First-principles data

BiSb3Te6, sheet
functional: HSE
computed E_gap: 1.08 eV

InI(001) slab [Cmcm], 7.0 Å thick film
functional: GGA-PBEsol
computed E_gap: 1.70 eV

InScAl₂O₆(001) slab [P2₁/c], 5.1 Å thick film
functional: PBEsol0
computed E_gap: 4.45 eV

ordered CdSe₀.₅Te₀.₅ [P3m1]
functional: TPSS
computed E_gap: 0.41 eV

AlSb(110) slab [F4̄3m], 8.8 Å thick film
functional: HSE06@PBE
computed E_gap: 1.33 eV
measured: bulk AlSb (F-43m): band gap = 1.6 eV (300 K)

Hf₂Ge(101) slab [I4/mcm], 6.2 Å thick film
functional: GGA-PBEsol
computed E_gap: 0.00 eV
measured: bulk Hf2Ge (I4/mcm): band gap = 0 eV (metallic, no gap)

ordered Ga₀.₅Al₀.₅Sb₀.₅As₀.₅(112̄0) slab [R3m], 4.2 Å thick film
functional: LDA
computed E_gap: 1.52 eV

ordered In₀.₄Ga₀.₆P(112̄0) slab [R3m], 5.9 Å thick film
functional: GGA-PBEsol
computed E_gap: 0.45 eV
measured: In0.4Ga0.6P (alloy, F-43m): optical gap = 1.85 eV (approximate, 3.5-4 nm film made by ion implantation on GaP(111), optical absorption)